Computed values

1. sylvite (potassium chloride), (100)-oriented surface: r2SCAN+rVV10 electron affinity χ from a semilocal functional 0.79 eV, semilocal ionization energy 6.60 eV [expt.: KCl (Fm-3m): electron affinity = 0.4 eV, ionisation energy = 8.6 eV (slow-electron absorption)]
2. tetragonal Rh2Ti3 in P4/mmm: r2SCAN E_f -0.7 eV/atom
3. Ga2(SO4)(TeO3)(OH)2 in P21/m: r2SCAN+D4 volumetric mass density 4.37 g/cm³, signed distance to the hull of all other phases (positive above) -7 meV atom⁻¹
4. monoclinic Ge5Pt2 (30-1) surface in C2/c: r2SCAN electron work function 4.5 eV
5. hexagonal barium disilicide (10-11) surface in P6/mmm: r2SCAN surface formation energy 0.4 J/m^2
6. Bi8CuAl7(BO3)16 in P1: r2SCAN0 calculated bandgap 3.4 eV
7. trigonal BaIInO6 in P312: r2SCAN V/N 16 A^3/atom
8. spinel CdSe4Y2: r2SCAN volumetric mass density 4.99 g/cm³, signed distance to the hull of all other phases (positive above) 3 meV atom⁻¹, crystal binding energy relative to isolated atoms 4.57 eV/atom
9. LaNiZn in P-62m: r2SCAN mean formation energy of a set of vacancies 0.75 eV
10. MoSi2-type PdZr2 (107) surface in I4/mmm: r2SCAN surface formation energy 1.8 J/m^2
11. monoclinic AgAuSe3Te in P2_1/m: r2SCAN+rVV10 total magnetic moment per atom 0.0 μB/atom
12. hexagonal OSb3Zr5 in P6_3/mcm: r2SCAN, at 300 K with vibrations mean atomic volume at T = 300 K (r²SCAN, lattice vibrations included) 19.85 A^3/atom
13. Y(SeO3)F in P21/c: r2SCAN+rVV10 E_f -2.6 eV/atom
14. orthorhombic BeCaO5Y2 in Pnma: r2SCAN E_f -3.4 eV/atom
15. Sr2ZnGe2O7 in P-421m, (110) surface: r2SCAN surface formation energy 1.1 J/m^2
16. orthorhombic calcium chloride in Pbca: r2SCAN V/N 25 A^3/atom [expt.: CaCl2 (Pnnm): volume = 28.09 Å³/atom (diffraction)]